First-principles data

compound; symmetry; functional; energy of the unoccupied 4f level above the Fermi level [eV]; valency of the lanthanide ion within Hubbard-I
hexagonal Sm5CuBi3; No. 189; the Hubbard-I limit (on PBEsol, with multiplets scaled to measurement); 0.49; 3
tetragonal Sm2Y2BiSb; No. 107; the Hubbard-I limit (on PBEsol, with multiplets scaled to measurement); 0.39; 3
rhombohedral ordered SmMg1.5Hg0.5; No. 166; the Hubbard-I limit (on PBEsol, with multiplets scaled to measurement); 0.43; 3
orthorhombic Sm2CuIn3; No. 25; the Hubbard-I limit (on PBEsol, with multiplets scaled to measurement); 0.69; 3
SmMo2Al4; I4/mmm; the Hubbard-I limit (on PBEsol, with multiplets scaled to measurement); 1.48; 3
Sm4MgCu; F-43m; the Hubbard-I limit (on PBEsol, with multiplets scaled to measurement); 0.64; 3
tetragonal SmBiTe; No. 129; the Hubbard-I limit (on PBEsol, with multiplets scaled to measurement); 1.12; 3
monoclinic La3SmAl2; No. 11; the Hubbard-I limit (on PBEsol, with multiplets scaled to measurement); 0.61; 3
tetragonal Sm3Bi5; No. 139; the Hubbard-I limit (on PBEsol, with multiplets scaled to measurement); 0.80; 3
tetragonal SmGa2Al2; No. 139; the Hubbard-I limit (on PBEsol, with multiplets scaled to measurement); 0.64; 3